LiNbO2 [P63/mmc], at 8 GPa by PBEsol -> CBM effective mass 1.61 mₑ
Sc2AlN3 [I4/mmm] by PBEsol -> cell volume per atom 10.3 A^3/atom
Al2CGe [P6_3/mmc] by r²SCAN -> elastic stiffness coefficient c44 37.28 GPa, ν (Hill average) 0.258, longitudinal wave speed c_L in a polycrystal 7.234 km/s, v_t (polycrystal) 4.129 km/s, Debye temperature from elastic wave velocities 579.5 K
SrGaSiH [P3m1], +3.6% biaxial strain in (0001), no Poisson relaxation by HSE06@PBE -> calculated energy gap 0.73 eV
TaWC [P3m1], on the lattice of TaNbC by PBE -> DOS within ~0.2 eV of E_F 0.356 states/eV per atom, average Fermi velocity 6.513 10⁵ m/s
ordered Mg0.5Zn0.5Te [P3m1] by LDA -> CBM effective mass 0.11 mₑ
CaGaSiH [P3m1], (0001)-plane biaxial strain: +3% by PBEsol -> unit-cell parameter a 4.175 Å, cell length c 4.523 Å, crystal density 3.378 g/cm3, d_min(Ca–first shell) 2.425 Å, maximum first-shell bond length around calcium 2.425 Å; vs experiment: unstrained CaGaSiH (P3m1): a = 4.091, c = 4.763 Å (diffraction)
Ge2SiC [P-4m2], uniaxial [001] strain of -3% by r²SCAN -> DOS within ~0.2 eV of E_F 0.038 states/eV per atom, strain energy 8.576 meV atom⁻¹, uniaxial stress σ (positive in tension) -5.387 GPa
ZnSiN2 [R3m], (0001)-plane biaxial strain: -1.5% by PBEsol+D3(BJ) -> directionally averaged hole effective mass (harmonic mean) 0.610 mₑ
YGa6 [Pm-3m] by r²SCAN -> cell volume per atom 28.5 A^3/atom; vs experiment: YGa6 (P4/nbm): volume = 19.07 Å³/atom (diffraction)
HfAu2Ga [Fm-3m] by PBEsol -> cell volume per atom 17.5 A^3/atom
ordered GaSb0.75P0.25 [P-43m] by PBEsol -> DOS within ~0.4 eV of E_F 0.040 states/eV per atom, Hill-averaged shear modulus G_H 34.12 GPa, E_Hill 85.46 GPa, highest Γ-point phonon frequency of the simulation cell 306.5 cm-1, enthalpy of mixing ΔH_mix from the F-43m end members GaSb and GaP 48.28 meV atom⁻¹, ν (Hill average) 0.252